Calculated properties

| Formula | Space group | System | Theory | Result | experiment |
|---|---|---|---|---|---|
| cotunnite-type BaBr2 | - | - | PBEsol | volume 32.7 Å³ per atom | volume 33.90 Å³/atom (diffraction) |
| VCrO4 | No. 109 | - | SevenNet-0 (machine-learned potential) | volume 10.4 Å³ per atom | VCrO4 (Cmcm): volume 11.38 Å³/atom (diffraction) |
| SnCaO3 | No. 160 | - | r²SCAN | energy of formation -2.41 eV per atom | - |
| layered CoLiO2 | - | +4.5% uniaxial strain along [0001], other dimensions held | revPBE | energy relative to the unstrained cell 10.14 meV/atom; uniaxial stress, positive in tension 8.740 GPa | - |